crystal  space group  case  theory  remark  result  experimental value
In1 Ir7  Fm3̄m  -  r2SCAN  -  longitudinal wave velocity of the polycrystalline aggregate 5.243 km s⁻¹; speed of sound (shear waves, polycrystal) 2.950 km s⁻¹; Debye temperature from elastic constants 398.6 K  -
F7 P1 Pb1  P1̄  -  HISS  -  theoretical band gap 7.89 eV  -
KVBr6  F-43m  -  PBEsol  -  strong optical absorption onset E_onset at 10 μm⁻¹ 0.696 eV; reflectance (589 nm) 6.392 %; n at 589 nm 1.652; extinction coefficient k at 589 nm 0.163; n at 193 nm 1.741; extinction coefficient k at 193 nm 0.136  -
CdZn2SeTe2  P3m1  -0.75% uniaxial strain along [11-20]  r2SCAN  -  elastic strain energy 0.290 meV atom⁻¹; uniaxial stress σ (positive in tension) -0.402 GPa  -
Fe1 In5 Ru4  P4/mmm  at a pressure of 7.5 GPa  MS-PBEl  -  magnetization M 0.27 μ_B/atom  -
Br1 H3 N1 Na1  P2₁  -  HSE06+BSE  -  E_b^exc of the direct-exciton ground state 1.265 eV; energy of the first bright exciton 4.094 eV; index of refraction at 589 nm (excitons included) 1.736  -
Ag2 Al3 Fe1 Ga3  P6̄2m  -  MACE-MPA-0 (machine-learned potential)  -  elastic modulus C44 19.20 GPa; Poisson's ratio (Voigt–Reuss–Hill average) 0.379; longitudinal wave velocity of the polycrystalline aggregate 4.056 km s⁻¹; speed of sound (shear waves, polycrystal) 1.788 km s⁻¹; Debye temperature from elastic constants 239.8 K  -
C15H15N3O2  P-1  at 2 GPa  vdW-DF-C09  -  m_h* (harmonic average over directions) 2.377 m_0  -
As2 Ti1 W1  Pmc2₁  -  WC  -  density of electronic states g(E) within roughly 0.2 eV on either side of the Fermi level 0.392 states/eV per atom  -
AlB2-type CrB₂  P6/mmm  -  HSE06  -  elastic modulus C13 65.44 GPa; elastic modulus C33 395.6 GPa; elastic modulus C44 169.5 GPa; maximum atom-resolved spin moment 2.470 μB; Poisson's ratio (Voigt–Reuss–Hill average) 0.147; longitudinal wave velocity of the polycrystalline aggregate 10.03 km s⁻¹  C13 119.7 GPa (single crystal, 300 K, rectangular parallelepiped resonance), C33 343.3 GPa (single crystal, 300 K, rectangular parallelepiped resonance), C44 143.1 GPa (single crystal, 300 K, rectangular parallelepiped resonance), ordered moment 0.5 μB (hexagonal C32 (AlB2-type), single crystal, for Cr, neutron scattering), Poisson's ratio 0.206 (single crystal, 300 K, rectangular parallelepiped resonance)
Co6 Cu1 Pd1  Pmm2  -  PET-OMat-S (machine-learned potential)  -  bulk elastic modulus 177 GPa  -
Ba2 Ge1 Te3  P3̄m1  -  mBEEF  -  theoretical band gap 1.50 eV  -
HfTiS3Se  Pm  +0.5% biaxial strain in the (100) plane  HSE06+D3  -  d_max from S to its first coordination shell 2.522 Å; out-of-plane strain normal to (100) -0.184 %  -
Al4 Ca2 O9 Sr1  R32  -  MACE-MPA-0+D3(BJ) (machine-learned potential)  without LO-TO splitting  highest phonon wavenumber at q = 0 (without LO–TO splitting) 825 cm-1  -
Al6PSb5  Pmmm  -  PBEsol  -  density ρ 5.369 g/cc; average nearest-neighbor distance 2.873 Å; a-axis length 3.256 Å; b 7.105 Å; c 10.72 Å; average distance from the Al site to its first coordination shell 3.084 Å  -
ω-Ti  -  uniaxial strain ε = +1% along [0001]  PBEsol  -  volume per atom 16.6 Å3/atom  unstrained Ti (P63/mmc): volume 17.64 Å³/atom (diffraction)